{"formula": "NaLiCa2Cl6", "sg": "R3, rhombohedral", "xc": "PET-OMat-S (machine-learned potential)", "volume [Å³ per atom]": 25.5}
{"formula": "Fe9Al2Ge", "sg": "P-3m1, trigonal", "xc": "MACE-MPA-0 (machine-learned potential)", "formation energy [eV per atom]": -0.14}
{"formula": "SrB2S4", "sg": "R-3", "case": "+1% biaxial strain in the (0001) plane", "xc": "HSE06", "strain normal to the (0001) plane [%]": -0.756}
{"formula": "IrSb3Se3S5", "sg": "Cm, monoclinic", "xc": "r²SCAN+rVV10", "theoretical band gap [eV]": 0.00}
{"formula": "Ba4ZrAgO8", "sg": "Cmmm, orthorhombic", "xc": "PBEsol", "density of states within about 0.4 eV of the Fermi level [states/eV per atom]": 0.177}
{"formula": "Cd2GeSe4", "sg": "Ama2, orthorhombic", "xc": "HSE06", "theoretical band gap [eV]": 0.22}
{"formula": "Cs2NiH5", "sg": "P4/mmm", "xc": "HSE06", "remark": "doubtful", "theoretical band gap [eV]": 0.33}
{"formula": "TiV3Mn4", "sg": "Fmmm, orthorhombic", "xc": "PBEsol", "magnetic moment [μB per atom]": 0.05}
{"formula": "W2NbAl5", "sg": "I4/mmm, tetragonal", "case": "using the Ti2NbAl5 cell parameters", "xc": "PET-OMAD-S (machine-learned potential)", "bulk modulus [GPa]": 137}
{"formula": "Sc7Ni2Te2", "sg": "Imm2", "xc": "SevenNet-l3i5 (machine-learned potential)", "bulk modulus [GPa]": 69}
{"formula": "SnTe", "sg": "Pm-3m", "xc": "optPBE-vdW", "volume [Å³ per atom]": 30.4, "experiment": "SnTe (Fm-3m): volume = 31.11 Å³/atom (diffraction)"}
{"formula": "Mn2NiSi", "sg": "I4/mmm, tetragonal", "xc": "LDA", "elastic constant C13 [GPa]": 208.0, "elastic constant C33 [GPa]": 329.4, "elastic constant C44 [GPa]": 145.6, "largest spin moment on one atom [μB]": 2.436, "magnetocrystalline anisotropy (positive for an easy axis) [meV/atom]": -0.024, "magnetocrystalline anisotropy per volume (positive for an easy axis) [MJ/m³]": -0.369}